DFT results

Within Stillinger-Weber (force field), HgZn2S3 (mercury zinc sulfide) in #156 is found to have an elastic constant C44 of 22.01 GPa, a ν_VRH of 0.357, a polycrystalline longitudinal elastic wave velocity v_l of 4.702 km s⁻¹, a v_t (polycrystal) of 2.215 km s⁻¹ and a Θ_D (elastic) of 267.0 K.
Within PET-MAD-S 1.6 (machine-learned potential), Ta2MoN3 in P-6m2 is found to have an elastic constant C44 of 129.2 GPa, a ν_VRH of 0.244, a polycrystalline longitudinal elastic wave velocity v_l of 6.117 km s⁻¹, a v_t (polycrystal) of 3.559 km s⁻¹ and a Θ_D (elastic) of 536.0 K.
ZrCoP (zirconium cobalt phosphide) in #216 was studied in DFT-PBEsol, where its elastic constant C44 equals 81.59 GPa, its ν_VRH equals 0.291, its polycrystalline longitudinal elastic wave velocity v_l equals 6.716 km s⁻¹, its v_t (polycrystal) equals 3.648 km s⁻¹ and its Θ_D (elastic) equals 491.9 K.
Within DFT-PBEsol, B2 nickel monoaluminide in #221 is found to have an elastic constant C44 of 128.7 GPa, a ν_VRH of 0.305, a polycrystalline longitudinal elastic wave velocity v_l of 6.759 km s⁻¹, a v_t (polycrystal) of 3.582 km s⁻¹ and a Θ_D (elastic) of 524.6 K. As measured, it has a C44 of 113 GPa (β2 (CsCl type), single crystal, 298 K) and a Poisson's ratio of 0.318 (ultrasonic pulse-echo).
Within DFT-PBE, SrTl intermetallic in #221 is found to have an elastic constant C44 of 20.63 GPa, a ν_VRH of 0.240, a polycrystalline longitudinal elastic wave velocity v_l of 2.553 km s⁻¹, a v_t (polycrystal) of 1.493 km s⁻¹ and a Θ_D (elastic) of 150.3 K.
niobium monophosphide (NbP) in #109 was studied in DFT-PBEsol, where its elastic constant C44 equals 113.8 GPa, its ν_VRH equals 0.257, its polycrystalline longitudinal elastic wave velocity v_l equals 7.388 km s⁻¹, its v_t (polycrystal) equals 4.224 km s⁻¹ and its Θ_D (elastic) equals 559.9 K. When it is measured, the C44 is 109 GPa (tetragonal non-centrosymmetric, single crystal, 77 K, ultrasound pulse-echo).
Within PET-OMAD-S (machine-learned potential), wurtzite indium monoantimonide is found to have an elastic constant C44 of 17.37 GPa, a ν_VRH of 0.315, an empirical Vickers hardness estimate of 2.910 GPa, a polycrystalline longitudinal elastic wave velocity v_l of 3.542 km s⁻¹, a v_t (polycrystal) of 1.842 km s⁻¹ and a Θ_D (elastic) of 188.4 K. Experiment gives InSb (F-43m) a Poisson's ratio of 0.298 (isotropic average of measured elastic constants), a microindentation hardness of 220 kgf/mm², a longitudinal speed of sound of 3.66 km/s (298 K), a transverse speed of sound of 1.91 km/s (293 K) and a Debye temperature of 208 K (from elastic constants).
NiAl5 intermetallic in #123 was studied in EAM (force field), where its elastic constant C44 equals 35.95 GPa, its ν_VRH equals 0.331, its polycrystalline longitudinal elastic wave velocity v_l equals 5.987 km s⁻¹, its v_t (polycrystal) equals 3.011 km s⁻¹ and its Θ_D (elastic) equals 400.7 K.
ordered Sn0.25Si0.75 in #156 was studied in DFT-PBEsol, where its elastic constant C44 equals 35.77 GPa, its ν_VRH equals 0.261, its empirical Vickers hardness estimate equals 6.331 GPa, its polycrystalline longitudinal elastic wave velocity v_l equals 5.979 km s⁻¹, its v_t (polycrystal) equals 3.402 km s⁻¹ and its Θ_D (elastic) equals 394.4 K.
B3 beryllium monosulfide was studied in DFT-PBEsol, where its elastic constant C44 equals 82.96 GPa, its ν_VRH equals 0.223, its polycrystalline longitudinal elastic wave velocity v_l equals 8.779 km s⁻¹, its v_t (polycrystal) equals 5.241 km s⁻¹ and its Θ_D (elastic) equals 714.1 K.
Within DFT-PBEsol, ordered GaAs0.75Sb0.25 in #156 is found to have an elastic constant C44 of 30.87 GPa, a ν_VRH of 0.254, an empirical Vickers hardness estimate of 5.619 GPa, a polycrystalline longitudinal elastic wave velocity v_l of 4.581 km s⁻¹, a v_t (polycrystal) of 2.629 km s⁻¹ and a Θ_D (elastic) of 300.9 K.
Within DFT-PBEsol, rock salt titanium(III) nitride is found to have an elastic constant C44 of 174.1 GPa, a ν_VRH of 0.223, a polycrystalline longitudinal elastic wave velocity v_l of 10.20 km s⁻¹, a v_t (polycrystal) of 6.091 km s⁻¹ and a Θ_D (elastic) of 954.7 K. Measurements on it find a C44 of 163 GPa (cubic), a Poisson's ratio of 0.25, a longitudinal speed of sound of 9.4 km/s (Brillouin scattering), a transverse speed of sound of 5.72 km/s (Brillouin scattering) and a Debye temperature of 636 K (B1, calorimetric, computed per mole of metal atoms only, low-temperature specific heat).